Cu5Au4 in I4/mmm / r2SCAN meta-GGA / bare Drude plasma energy 7.27 eV / minimum unscreened plasma energy over polarizations 7.12 eV / LSPR quality factor −ε′/ε″ (λ = 633 nm) 1.1 / solar absorptance at zero transmittance 22 % / light transmittance τ_v of a 10 nm layer 41 % / spectral width of the indefinite-permittivity range 0.00 eV
Ca2NiPd3As4 in P-4m2 / r2SCAN meta-GGA / wavelength of the reflectance dip 440 nm / dip reflectance 30 %
Ti2VCo3 in P-3m1 / r2SCAN meta-GGA / Drude plasma frequency 3.44 eV / root-mean-square Fermi velocity 2.87 ×10⁵ m/s / product of resistivity and mean free path 13.1 ×10⁻¹⁶ Ω m² / minimum unscreened plasma frequency 3.30 eV / maximum Drude plasma frequency 3.51 eV / best-axis ρλ 12.6 ×10⁻¹⁶ Ω m²
YScMg in Cmcm / r2SCAN meta-GGA / Re(ε) at 633 nm -2.4 / imaginary permittivity ε″ at 633 nm 21
K2Fe(SO4)2·6H2O in P21/c / r2SCAN+U / V/N 11 Å³/atom; vs measured: volume 10.72 Å³/atom (298 K, diffraction)
C20H18 in P-1 / r2SCAN+rVV10 / mean C Bader volume 10.4 Å3 / mean H Bader volume 6.8 Å3
PbTe in P63/mmc / r2SCAN meta-GGA / r²SCAN bandgap excluding SOC 0.37 eV; vs measured: PbTe (phase not stated): band gap 0.31 eV (300 K, at L point)
C9H14F6N3P in P-1 / r2SCAN+rVV10 shifted to the HSE06 gap / long-wavelength limit of the optical refractive index n_∞ 1.57 / optical permittivity ε_opt 2.46 / refractive index at 589 nm 1.59 / Δn(λ → ∞) 0.069 / birefringence value (Δn) at λ = 589 nm 0.075 / V_d 50
GdPt2Si2 in P4/nmm / r2SCAN meta-GGA / gadolinium 5d occupation number per atom 2.2 / occupied Gd 5d band centre relative to E_F -3.02 eV / gadolinium 4f occupation number per atom 7.1 / occupied Gd 4f band centre relative to E_F -5.46 eV / platinum 5d occupation number per atom 8.9 / occupied Pt 5d band centre relative to E_F -4.55 eV
La4BiAs2Se in P2/m / r2SCAN+rVV10 / bare Drude plasma energy 3.10 eV / minimum unscreened plasma energy over polarizations 3.05 eV / lowest-energy plasmon 0.92 eV / transparency bandwidth above the plasmon resonance 0.13 eV / solar absorptance at zero transmittance 67 % / light transmittance τ_v of a 10 nm layer 48 %
Y6MnSb2 in P-62m / r2SCAN + SOC / magnetocrystalline anisotropy constant -0.088 MJ/m³ / magnetic anisotropy energy (MAE) -0.14 meV per magnetic atom / spin magnetization 0.06 T
Mn6Ga2N in P4/mmm / r2SCAN meta-GGA / nearest-neighbour bond length d(Mn–N) 1.99 angstrom / nearest-neighbour bond length d(Mn–Ga) 2.71 angstrom